Simulation summary

[r2SCAN+D4] (SOF2)(CSF4) (P1): volume = 15.9 Å³ per atom
[r2SCAN+U] MnGe2F6 (P42/m): net magnetic moment = 0.00 μB per atom
[HSE] A-type yttrium(III) oxide (P-3m1, #164): calculated least direct gap = 6.03 eV [measured: Y2O3 (Ia-3): band gap = 5.6 eV (approximate)]
[r²SCAN] WZnTeO6 (P2_12_12, #18): formation energy = -1.73 eV per atom
[HSE] RaB2O3F2 (P31m, #157): calculated least direct gap = 8.29 eV, density = 5.98 g/cm³
[r2SCAN+rVV10] ThCaI4 (P3m1, #156): formation energy = -1.50 eV per atom
[DD-r2SCANH] Li7N2Cl (R-3m): excess of the least direct gap over the band gap by DD-r2SCANH = 0.09 eV
[r2SCAN+U] NaNi3O6 (C2/m): density = 4.27 g/cm³, energy above competing phases = 12 meV/atom
[r²SCAN] Fe10Mn10B19 (P1, #1): volume = 8.3 Å³ per atom
[r2SCAN+U] Ba2Ge2VO7Cl (P4bm, #100): density = 4.84 g/cm³
[r²SCAN] TlPF6Ar2 (P-3m1, #164): formation energy = -2.15 eV per atom
[r²SCAN] AlGe2O5(OH) (Pmn21): net magnetic moment = 0.00 μB per atom
[r2SCAN+U] Hg2VF6 (Imma): volume = 34.7 Å³ per atom
[r²SCAN] cubic lanthanum dihydride: volume = 15.2 Å³ per atom [measured: volume = 15.09 Å³/atom (diffraction)]
[r²SCAN] CrAlCe2O6 (Fm-3m, #225): volume = 11.1 Å³ per atom
[optB86b-vdW] InTlI2 (Amm2, #38): formation energy = -0.56 eV per atom
[HSE06+D3] Br2Cl5I (P1, #1): formation energy = -0.14 eV per atom
[r2SCAN+U] NiCs4O2Br3 (P-1, #2) (remark: the magnetic order is undecided): largest atomic moment = 0.82 μB, magnetisation = 0.03 T, lead of parallel spins over the best other order = 0.0 meV per magnetic atom
[r²SCAN] ordered SrCd0.5Zn1.5 (Imm2, #44): density = 5.03 g/cm³, energy above competing phases = 21 meV/atom, cohesive energy = 1.77 eV/atom, states at Fermi level = 0.70 per eV per atom
[r2SCAN with spin-orbit coupling] Ca5Sb4 (Cmce, #64): band gap with spin-orbit coupling in r2SCAN = 0.06 eV
[constrained RPA (on r2SCAN's bands without spin)] TiCu3Cl6 (P31m, #157), bands: r2scan: repulsion U in the frontier d bands by constrained RPA = 3.4 eV, Hund's coupling J in the frontier d bands by constrained RPA = 0.38 eV, ratio U/W of the frontier d bands by constrained RPA = 8.09, ratio of the cost of moving an electron between two ions to its orbitals' spread by hopping = 6.88
[r2SCAN+rVV10] NiK2Br6 (C2/m, #12): largest atomic moment = 1.44 μB, magnetisation = 0.00 T, lead of parallel spins over the best other order = -197 meV per magnetic atom
[r²SCAN] high-temperature cubic barium sulfate: net magnetic moment = 0.00 μB per atom
[r²SCAN] Re3CaB4 (P6_3/m, #176): density of B p states at the Fermi level = 0.066 per eV per atom of any kind
[r²SCAN] Ti2CrTe4 (C2/m, #12): density = 6.17 g/cm³, energy above competing phases = -8 meV/atom, cohesive energy = 3.88 eV/atom, states at Fermi level = 0.26 per eV per atom
[r2SCAN+rVV10] ThMnI6 (R-3, #148): net magnetic moment = 0.00 μB per atom
[r2SCAN+D4] AsClF6 (P1, #1): density = 2.84 g/cm³, energy above competing phases = 75 meV/atom
[r²SCAN] U2Si (Pnma, #62): largest atomic moment = 1.74 μB, magnetisation = 0.00 T, size of the spin polarisation at Fermi level = 0.0 %, lead of parallel spins over the best other order = -4.8 meV per magnetic atom
[r²SCAN] FeRbS2 (Immm, #71): volume = 27.1 Å³ per atom
[r²SCAN] LiNbO3-type magnesium metastannate: bulk modulus = 175 GPa
[r2SCAN+U] CrNaF4 (C2, #5): largest atomic moment = 2.32 μB, magnetisation = 0.00 T, lead of parallel spins over the best other order = -3 meV per magnetic atom
[r2SCAN+D4] CCl4 (tetrachloromethane) (P2_1/c, #14): volume = 25.0 Å³ per atom